Computed values

Ba3ZnP2S (P4/mmm) | PET-MAD-S 1.6 (machine-learned potential) | compression modulus 38 GPa
orthorhombic WSnO<sub>5</sub> (#38), on the lattice of TiWO5 | DFT-LDA | N(E) within ~0.2 eV of E<sub>F</sub> 0.087 states/eV per atom
ZrV2 (Fd-3m), on the lattice of ZrMn2 | DFT (PBE) | N(E) within ~0.2 eV of E<sub>F</sub> 1.341 states/eV per atom
trigonal GaIn<sub>2</sub>P<sub>2</sub>As (#156) | r2SCAN meta-GGA | computed minimum direct band gap 0.787 eV
monoclinic Cu<sub>7</sub>AgO<sub>4</sub> (#12) | DFT (PBE) | computed minimum direct band gap 0.570 eV
chalcopyrite MgSiP<sub>2</sub> | DFT (PBEsol) | computed band gap 1.25 eV; vs experiment: band gap 2.2 eV
Sn5C3 (P-43m) | r²SCAN+D3(BJ) | V/N 20.1 A^3/atom
hexagonal InAs (#186), on the lattice of InSb | r²SCANh | computed minimum direct band gap 0.244 eV; vs experiment: unstrained InAs (zincblende, F-43m): band gap 0.35 eV (300 K)